First-principles data

[DD-RSH-CAM] KScSe2 (space group P-3m1): theoretical direct band gap = 3.330 eV
[HISS+SOC] RbNaHgF6 (space group P312), same cell size and shape as CsNaHgF6 (remark: doubtful): theoretical direct band gap = 1.493 eV
[GLLB-SC] SnZn4Se5 (space group Imm2): theoretical direct band gap = 2.023 eV
[HSE12s] H6O2ICl (space group R3m), -1% biaxial strain in the (0001) plane: theoretical direct band gap = 5.641 eV
[evGW0@r2SCAN] SrInSnH (space group P3m1): theoretical direct band gap = 1.245 eV
[DFT-LDA] 2H-molybdenum ditelluride (space group P6_3/mmc), +0.5% uniaxial strain parallel to [11-20]: theoretical direct band gap = 0.977 eV [expt.: MoTe2 (P63/mmc): smallest direct gap = 1.06 eV (roughly, as the A exciton's energy, at an unstated temperature, by spectroscopic ellipsometry, on exfoliated multilayer flakes)]
[LAK] AgTaCl6 (space group R-3), pressurized to 1.5 GPa: theoretical direct band gap = 2.352 eV
[hybrid DFT (HSE06)] cesium hexafluoroaurate (space group R-3): theoretical direct band gap = 4.540 eV
[r2SCAN+rVV10] Ba2Cu3AgO4 (space group C2/m), pressurized to 4.5 GPa: theoretical direct band gap = 1.874 eV
[r2SCAN+D3(BJ)] CaF2 (space group Fm-3m), -2.25% uniaxial strain along [111], other dimensions held: theoretical direct band gap = 8.371 eV [expt.: unstrained CaF2 (Fm-3m): smallest direct gap = 12.1 eV (far-UV reflectance)]
[mBEEF] LiZrIrSn (space group F-43m): theoretical direct band gap = 2.141 eV
[evGW@r2SCAN] half-Heusler TiPtGe: theoretical direct band gap = 2.365 eV
[r2SCAN+D3(BJ)] Sb2OSe2 (space group C2/m): theoretical direct band gap = 1.194 eV
[hybrid DFT (HSE06)] La3AgO6 (space group P2/m): theoretical direct band gap = 2.615 eV, hole conductivity effective mass (directional harmonic mean) = 3.107 m_0
[r2SCAN+rVV10] ordered CsNa0.5Li0.5ZnO2 (space group Cm): theoretical direct band gap = 2.610 eV
[GW (G0W0@r2SCAN)] CsCd4As3 (space group P4/mmm): theoretical direct band gap = 0.678 eV
[DFT (r2SCAN)] ordered Sr0.5Ca0.5O2 (space group C2), (001)-plane biaxial strain: +1.5%: theoretical direct band gap = 3.936 eV
[hybrid DFT (HSE06)] RbGaGe (space group P6_3/mmc), same cell size and shape as KGaGe: theoretical direct band gap = 0.992 eV
[hybrid DFT (HSE06)] GaAl2PAs2 (space group I-4m2), +2% uniaxial strain along [001], other dimensions held: theoretical direct band gap = 2.217 eV
[evGW@r2SCAN] Mg3ZnO4 (space group Cmmm), -2% biaxial strain in the (001) plane: theoretical direct band gap = 7.342 eV
[PBE0] Pb3Zn2Te5 (space group I-4m2): theoretical direct band gap = 1.756 eV
[hybrid DFT (HSE06)] LaHS2 (space group P21/m): theoretical direct band gap = 3.438 eV
[DD-r2SCANH] ordered BeCd0.5Hg0.5Se2 (space group I-4): theoretical direct band gap = 2.498 eV
[r2SCAN+rVV10] scheelite-type LuVO4 (space group I41/a), at 20 GPa: theoretical direct band gap = 3.079 eV [expt.: LuVO4 (I41/amd) at ambient pressure: band gap = 3.79 eV (normal-incidence reflectance maximum)]
[vdW-DF2] AlB4N5 (space group I-4), (001)-plane biaxial strain: +4.5%: theoretical direct band gap = 5.775 eV
[LDA (VWN)] K2ScH5 (space group P4/mmm): theoretical direct band gap = 1.944 eV
[HSE06+D3(BJ)] InSb3SeTe5 (space group R3m), same cell size and shape as BiSb3SeTe5: theoretical direct band gap = 0.579 eV
[vdW-DF2] YPb2SbO6 (space group C2/m), under +4.5% shear between [001] and [010]: theoretical direct band gap = 2.439 eV
[HSE06+D3(BJ)] Sn3SeS5 (space group R3): theoretical direct band gap = 2.222 eV
[r2SCAN+D3(BJ)] nitrogen (space group C222_1): theoretical direct band gap = 8.189 eV [expt.: N2 (Pa-3): optical gap = 8.5 eV (film, 6 K, VUV absorption)]
[MN15] InGaBP3 (space group P3m1), +1% biaxial (0001) strain at constant perpendicular cell length: theoretical direct band gap = 2.456 eV
[DFT-LDA] zirconium silicate (space group I-4m2): theoretical direct band gap = 3.344 eV